Simulation summary

Co3Ni4 in R3, #146 by PET-OMat-S (machine-learned potential) -> K0 178 GPa
Ba3SrNi4O8 in Imm2 by DFT-HSE06 -> calculated bandgap 2.9 eV
Zr5Sn2C3 in R-3m by DFT-PBEsol -> density of states N(E) averaged over approximately EF ± 0.2 eV 0.285 states/eV per atom
Y2ZnSnO6 in C2/m, #12, under 2.5 GPa by DFT-r2SCAN -> strong-absorption onset (α = 10 μm⁻¹) 5.133 eV, reflectance at 589 nm 12.11 %, refractive index at 589 nm 2.067, imaginary refractive index (589 nm) 0.000, refractive index at 193 nm 2.742, imaginary refractive index (193 nm) 0.812
MnFe2PtPd2 in C2/m by PBEsol+SOC -> net magnetization 1.7 μB per atom
B1 cadmium sulfide by DFT-PBEsol -> average volume per atom 20 Å³/atom [lab value: CdS (F-43m): volume 24.81 Å³/atom (diffraction)]
Sc2PdPt in P4/mmm, #123 by PET-OMat-S (machine-learned potential) -> lowest zone-center optical phonon frequency (negative if imaginary) 28.43 cm-1
AgAlGeS4 in I-4, #82 by DFT-PBEsol (remark: doubtful: it relaxed to a cell whose proportions differ from the given one's by over 8%) -> median optical transition energy E_med 5.613 eV
RbReO4 in I41/a by PET-MAD-S 1.6 (machine-learned potential) -> average volume per atom 18 Å³/atom
SrCa3Pt2Pd in R3m, R3m order with 50% unlike pairs by DFT-r2SCAN -> average volume per atom 25 Å³/atom
Ce2N2Cl5 in Cmmm, #65 by DFT-r2SCAN -> average volume per atom 27 Å³/atom
ZrSn2O6 in P-31m, #162 by DFT-PBEsol -> lowest zone-center optical phonon frequency (negative if imaginary) 99.91 cm-1, direction-averaged optical dielectric constant 4.751, static refractive index n(0) averaged over directions 2.180, birefringence n∥ − n⊥ relative to the optic axis -0.050